Within HSE06, InVO4 (I41/a) is found to have a theoretical minimum direct band gap of 3.348 eV.
Within LDA, Zr3Pd2Cu (Cmmm) (cell parameters taken from Zr3Co2Cu) is found to have an average DOS within approximately ±0.2 eV of the Fermi level of 1.068 states/eV per atom.
Within rVV10+U, ordered Zn0.5Hg0.5S0.5Se0.5 (P3m1) ((10-10) in-plane biaxial strain of -4.5%, no out-of-plane cell relaxation) is found to have a theoretical band gap Eg of 0.34 eV.
LaTiNO2 (I212121) ((001) in-plane biaxial strain of +1%) was studied in PBEsol, where its E(ε) − E(0) equals 2.809 meV/atom and its mean in-plane stress σ∥ (positive = tensile) equals 3.911 GPa.
Within GAM, Y6Ir4AgAu (I4/mmm) (cell parameters taken from Y6Cu4AgAu) is found to have a theoretical band gap Eg of 0.00 eV.
Mn3P (I-4) (-0.8% strain applied along the [001] axis) was studied in HSE06, where its theoretical band gap Eg equals 0.00 eV. Measurements on unstrained Mn3P (I-4) find a band gap of 0 eV (a metal, no gap).
C14H12N2O4 (P-1) was studied in LDA (remark: doubtful), where its directionally averaged hole effective mass (harmonic mean) equals 5.069 m0.
Within HSE06+D3(BJ), ordered TiS0.5Se1.25Te0.25 (P3m1) is found to have an average DOS within approximately ±0.4 eV of the Fermi level of 0.211 states/eV per atom.
Within MACE-MPA-0 (machine-learned potential), VPdCoNi (Pmmm) is found to have a formation energy of -0.12 eV atom⁻¹.
ordered BiSI0.5Cl0.5 (P3m1) was studied in HSE06+D3, where its cell volume per atom equals 31.1 Å^3/atom.
Within PET-MAD-S 1.6 (machine-learned potential), ZnAl2O4 spinel (Fd-3m) (+2.4% biaxial strain in the (111) plane) is found to have a cell volume per atom of 9.8 Å^3/atom. Measurements on unstrained ZnAl2O4 (Fd-3m) find a volume of 9.44 Å³/atom (diffraction).
Within SevenNet-0 (machine-learned potential), In5AlP3Sb3 (P3m1) is found to have a cell volume per atom of 30.3 Å^3/atom.
Within HSE06, La3RuSn (Pm-3m) (pressurized to 2 GPa) is found to have a theoretical band gap Eg of 0.00 eV.
Nb6C3N (R3) was studied in r2SCAN, where its theoretical density equals 7.850 g/cc, its average distance from each atom to its closest neighbor equals 2.156 Å, its lattice parameter a equals 5.426 Å, its lattice constant c equals 15.12 Å and its mean distance d_avg of the 4 nearest atoms from the Nb site equals 2.198 Å.
LiMn3C (Pm-3m) was studied in MS-PBEl, where its average DOS within approximately ±0.2 eV of the Fermi level equals 0.397 states/eV per atom, its degree of spin polarisation around EF equals -34.10 % and its largest on-site spin moment equals 2.862 Bohr magnetons.
Within r2SCAN+D3(BJ), γ-GaSe (+0.5% strain applied along the [11-20] axis) is found to have an electron effective mass m* of 0.14 m0. Measurements on unstrained GaSe (hexagonal, P63/mmc) find an electron mass of 1.6 m_e (along c).